BaAu2O4 (I4_1/a, no. 88) / DFT (r2SCAN) / shear modulus 34 GPa / Young's modulus 92 GPa
Ba5O4 (I4/m, no. 87) / DFT (r2SCAN) / volume 24.3 Å³ per atom
PbMg(CO3)2 (R-3, no. 148) / DD-r2SCANH with spin-orbit coupling / calculated band gap 6.75 eV
Ag2GeS3 (P2_1/c, no. 14) / DFT (r2SCAN) / net moment 0.00 μB per atom
CuCrF6 (R-3, no. 148) / r2SCAN+U / volume 11.1 Å³ per atom
Pd2Al13 (I4/m) / DFT (r2SCAN) / width of the hyperbolic range of photon energy 0.00 eV / chroma C* 1 / lightness L* 92 / redness a* 0.00 / yellowness b* 1 / least plasma energy over polarisations 6.16 eV
Sr3Hg2 (P4/mbm, no. 127) / DFT (r2SCAN) / shear modulus 9 GPa / Young's modulus 24 GPa
wurtzite-derived Mg2SbN3 (Cmc21) / r2SCAN, of the electrons alone, at long wavelengths / birefringence 0.105 / refractive index 2.233
Cu2ZnMnTe4 (I-42m, no. 121) / DFT (r2SCAN) / volume 27.2 Å³ per atom
Al5As3Se3 (Pmm2, no. 25) / PBEsol, with HSE06's band energies / acoustic phonons' share of the holes' resistance, to the nearest 5% 5 % / momentum relaxation time of holes 5 fs / hole mobility from full matrix elements, along the best axis 22 cm²/(V s) / size of the Seebeck coefficient with 10¹⁸ holes per cm³, by that model 530 μV/K / holes' density-of-states mass on HSE06's bands 2.31 mₑ / weighted hole mobility 31 cm²/(V s)
Sc8N5 (R-3m, no. 166), spin-orbit: if heavy / phonons alone in r2SCAN, at 300 K / phonon-limited resistivity at 300 K 25.70 μΩ cm / mean free path of electrons at 300 K in r2SCAN, with any correction for spin-orbit coupling 6.2 nm
YGe3 (Cmcm, no. 63) / r2SCAN+rVV10 / calculated band gap 0.00 eV
Ru6Ga5Ge (Cmmm, no. 65) / DFT (r2SCAN) / net moment 0.00 μB per atom
NdHf2N3 (P-3m1), (10-11) surface / DFT (r2SCAN) / work function 2.58 eV
Hf2Ti2N3(31-1) surface (C2/m, no. 12) / DFT (r2SCAN) / work function 2.97 eV
BaSr2Au2(0001) surface (R-3, no. 148) / DFT (r2SCAN) / surface energy 0.49 J/m²
double perovskite NiMnIn2O6(10-1) surface / r2SCAN+U / surface energy 1.58 J/m²
Y2ReAl3 (P6_3/mmc, no. 194) / DFT (r2SCAN) / net moment 0.00 μB per atom
Dy3GaO6 (Cmc21) / hybrid DFT (HSE06) / static permittivity 13.5
Ba2MgAs2(130) surface (Ibam, no. 72) / r2SCAN+rVV10 / surface energy 0.71 J/m²
BaCa2MgSi2O8 (P-3, no. 147) / ensemble Monte Carlo (on r2SCAN's valleys corrected by HSE06) / fall of the electrons' velocity between the field of its maximum and twice that field 46 % / maximum drift velocity of electrons 1.59 10⁷ cm/s / field at which electrons reach 90% of their maximum velocity 460 kV/cm / electron mobility along the field by Monte Carlo 64 cm²/(V s) / field at the electrons' peak velocity 620 kV/cm / mean energy of electrons at 300 kV/cm 0.068 eV
CsCuMgS2 (I-4m2), bands: r2scan, direction: fastest, kelvin: 300, field: 100, length: 50 / Monte Carlo on r2SCAN's valleys / mean velocity of electrons over their first 50 nm at 100 kV/cm 0.909 10⁷ cm/s / electron mobility along the field by Monte Carlo 110 cm²/(V s)
tetraindium triselenide (Pnnm, no. 58), temperature: 600, carriers: electrons, doping: 19 / DFT (r2SCAN) / mobility of electrons at 600 K by AMSET along the second-best axis 99 cm²/(V s) / share of polar phonons in the pure crystal's scattering of electrons at 600 K 97 % / rate at which polar phonons scatter electrons in the pure crystal at 600 K 90.8 per ps / mobility with 10¹⁹ electrons per cm³ at 600 K by AMSET 95 cm²/(V s) / conductivity with 10¹⁹ electrons per cm³ at 600 K by AMSET 152 S/cm / peak power factor with electrons at 600 K by AMSET along the best axis 12.4 μW/(cm K²)
Sb2Se2S(0001) surface (R-3m, no. 166) / r2SCAN+D4 / ionization potential 5.40 eV
Zr3Al (I4/mmm) / DFT (r2SCAN) / volume 21.2 Å³ per atom [experiment: Zr3Al (Pm-3m): volume 21.18 Å³/atom (diffraction)]
Fe3Ge2 (P-6m2, no. 187) / DFT (r2SCAN) / density 7.55 g/cm³ / energy above competing phases 94 meV/atom / cohesive energy 4.32 eV/atom / states at Fermi level 0.48 per eV per atom
Mg2InPN4 (Pmn2_1, no. 31), element: N, site: N1 / BSE on r2SCAN / depth of the N K edge's first peak under the conduction band by the Bethe-Salpeter equation 0.1 eV / linear dichroism of the N K edge 2.85 Mb
MgAl10O16 (R3m, no. 160) / Boltzmann equation in the hybrid HSE06 / share of the lattice thermal conductivity that is tunnelling between modes at 300 K by the Boltzmann equation in HSE06 6.19 % / ratio of the best direction's lattice thermal conductivity to the worst's at 300 K by the Boltzmann equation in HSE06 1.04 / lattice thermal conductivity in its worst direction at 300 K by the Boltzmann equation in HSE06 24.74 W/(m K) / mean width of the phonons, as a share of their frequency, at 300 K by the Boltzmann equation in HSE06 0.83 % / mean lattice thermal conductivity in HSE06 at 300 K 25.4 W/(m K)
Nd2SiP (Cmcm, no. 63) / r2SCAN+rVV10 / energy of formation -1.32 eV per atom
Ca3AlSb3 (Pnma) / DFT (r2SCAN) / energy of formation -1.02 eV per atom
GaSi3C3N (Pm) / DFT (r2SCAN) / volume 10.5 Å³ per atom
Cu2ZnIn2S5 (C222_1, no. 20) / hybrid DFT (HSE06) / volume 21.2 Å³ per atom